## AlAgTa6 (space group Pm-3, cubic), +1.5% biaxial strain parallel to (001)
PET-OMat-S (machine-learned potential) results
mean atomic volume: 18.2 Å^3/atom

## GaAlB2As4 (space group Pmm2)
rVV10 results
electron effective mass m*: 0.15 m0

## GeSi2O6 (space group C2, monoclinic), strained +1.5% in shear between [010] and [100]
rigid-ion Morse (force field) results
E(ε) − E(0): 0.342 meV atom⁻¹
σ_shear: 0.535 GPa

## CoMnLi2P2 (space group P-4m2, tetragonal)
GGA-PBE results
wavenumber of the lowest-lying optical phonon at the Brillouin zone centre (negative if imaginary): 231.8 cm^-1

## MoHf4N5 (space group R-3m, rhombohedral)
SCAN results
DOS within ~0.2 eV of E_F: 0.381 states/eV per atom

## TiSiC2 (space group P63mc, hexagonal)
PET-MAD-S 1.6 (machine-learned potential) results
formation energy: -0.26 eV per atom

## MnMoWB2 (space group Cmmm, orthorhombic)
GGA-PBE results
DOS within ~0.2 eV of E_F: 0.473 states/eV per atom
spin polarisation of the electronic states near the Fermi level: 7.83 %
largest atomic spin magnetic moment: 1.841 Bohr magnetons

## magnesium monosulfide (space group P3m1, trigonal)
GGA-PBE results
remark: without LO-TO splitting
highest phonon wavenumber at q = 0 (without LO–TO splitting): 408 cm^-1
expt.: MgS (Fm-3m): highest zone-centre phonon 240 cm⁻¹ (infrared spectroscopy)

## ZnSr2TeO6 (space group C2/m, monoclinic), +0.75% biaxial strain parallel to (001)
GGA-PBEsol results
E(ε) − E(0): 0.926 meV atom⁻¹
mean in-plane normal stress in the tension-positive convention: 1.805 GPa

## WP (space group P-6m2)
optB88-vdW results
DOS within ~0.2 eV of E_F: 0.402 states/eV per atom
average electron speed at the Fermi level: 6.506 10⁵ m/s
polycrystalline shear modulus in the Voigt-Reuss-Hill approximation: 140.4 GPa
polycrystalline Young's modulus (Hill): 350.4 GPa
stiffness matrix element C11: 362.7 GPa
stiffness matrix element C12: 128.0 GPa

## spinel Y2MgS4
GGA-PBEsol results
remark: without LO-TO splitting
highest phonon wavenumber at q = 0 (without LO–TO splitting): 329 cm^-1

## palladium monogermanide (space group P213, cubic)
revTPSS results
DOS within ~0.2 eV of E_F: 0.325 states/eV per atom

## Cd3HgZn2Se6 (space group Cm), on the lattice of Cd3HgZn2S6
HSE06@PBE results
calculated smallest valence-to-conduction band gap at the same k-point: 1.461 eV

## Cd2HgS2Se (space group P3m1, trigonal), strained +4.5% in shear between [0001] and [11-20]
GGA-PBEsol results
E(ε) − E(0): 2.254 meV atom⁻¹
σ_shear: 0.617 GPa

## HfZrSe4 (space group R-3m), -3% biaxial strain in the (0001) plane
GGA-PBEsol results
out-of-plane strain normal to (0001): 4.658 %

## ordered Cd0.25Zn0.75O (space group R3m, rhombohedral)
MACE-MPA-0+D3(BJ) (machine-learned potential) results
wavenumber of the lowest-lying optical phonon at the Brillouin zone centre (negative if imaginary): 42.07 cm^-1

## WMoGeSi3 (space group Cm)
r²SCAN results
DOS within ~0.2 eV of E_F: 0.077 states/eV per atom

## CoFeMn2V2Ti2 (space group P4mm, tetragonal)
SevenNet-0 (machine-learned potential) results
stiffness matrix element C44: 18.72 GPa
Poisson's ratio (Hill): 0.431
longitudinal wave velocity of the polycrystalline aggregate: 5.954 km s⁻¹
isotropic aggregate V_S: 2.066 km s⁻¹
θ_D from the mean sound velocity: 302.2 K

## Zn3CdMg2O6 (space group R3, rhombohedral), +1.2% [0001] uniaxial strain
GGA-PBEsol results
mean atomic volume: 12.5 Å^3/atom

## hafnium(IV) silicate (space group Cmmm, orthorhombic)
MACE-MPA-0 (machine-learned potential) results
compression modulus: 230 GPa

## TiSnO3, 2D sheet, lattice parameters set to SnHfO3 values
WC results
IP: 5.19 eV

## InAg4Y (space group F-43m, cubic), -0.5% biaxial strain parallel to (001)
DFT-LDA results
remark: doubtful
DOS within ~0.2 eV of E_F: 0.077 states/eV per atom

## La2AgInSb4 (space group P-4m2)
PET-OMAD-S (machine-learned potential) results
remark: doubtful: it relaxed to a cell whose proportions differ from the given one's by over 8%
mean atomic volume: 26.1 Å^3/atom

## ordered Zr0.5Hf0.5N (space group P4/mmm, tetragonal)
GGA-PBE results
mean atomic volume: 11.8 Å^3/atom